Calculated properties

Ca₃Ag₂F₈(100) surface [P2/m, No. 10], 6.7 Å slab by hybrid DFT (HSE06) -> calculated band gap 4.02 eV
CrFe₃Ir₄ [I4/mmm, No. 139] by DFT (r2SCAN) (remark: doubtful) -> calculated band gap 0.00 eV
Ru₃Co₂Ni(112̄0) surface [P3m1, No. 156], 5.3 Å slab by DFT (r2SCAN) (remark: doubtful) -> calculated band gap 0.00 eV
MoRu₆, (001)-oriented film, approximately 12 Å thick, {210} in cubic notation by hybrid DFT (HSE06) -> calculated band gap 0.00 eV
RbNaSe(100) surface [P4/nmm, No. 129], 12.0 Å slab by DFT (r2SCAN) -> calculated band gap 2.20 eV
CsSmS₂(112̄0) surface [R3̄m, No. 166], 4.2 Å slab by DFT (r2SCAN) -> calculated band gap 0.77 eV
YAlCO [P6₃mc, No. 186] by DFT (LDA) -> calculated band gap 1.28 eV
BaLaPd₂P₂ [C2/m, No. 12] by MS-B86bl -> calculated band gap 0.00 eV
Ir₂PdSi₂(100) surface [P4/mbm, No. 127], 7.0 Å slab by hybrid DFT (HSE06) -> calculated band gap 0.00 eV
Mn₃Ir(111) surface [Pm3̄m, No. 221], 8.2 Å slab by HISS -> calculated band gap 0.00 eV; vs lab value: bulk Mn3Ir (L12 (AuCu3 type), Pm-3m): band gap 0 eV (metallic, no gap)
Na₂LiCoH₆, (110)-oriented film, approx. thickness 7 Å, Cl instead of the outermost H by hybrid DFT (HSE06) (remark: doubtful: the cell's symmetry or starting geometry may have kept it from a lower structure) -> calculated band gap 0.00 eV
YRh₂Sn [I4/mmm, No. 139] by r2SCAN+SOC -> calculated band gap 0.00 eV
aluminium oxide(010) surface [C2/c, No. 15], 11.5 Å slab by hybrid DFT (HSE06) -> calculated band gap 5.30 eV; vs lab value: bulk Al2O3 (sapphire, R-3c): band gap 9.0 eV (300 K)
BeHgZn₂S₄(112̄0) surface [R3m, No. 160], 3.8 Å slab by DFT (r2SCAN) -> calculated band gap 2.82 eV
L21 TiFe₂Si(110) surface, 8.0 Å slab by hybrid DFT (HSE06) -> calculated band gap 0.00 eV; vs lab value: TiFe2Si (full Heusler L2_1, Fm-3m): band gap 0.4 eV (film, 300 K, optical absorption)
ruthenium monoboride(010) surface [Immm, No. 71], 12.3 Å slab by hybrid DFT (HSE06) -> calculated band gap 0.00 eV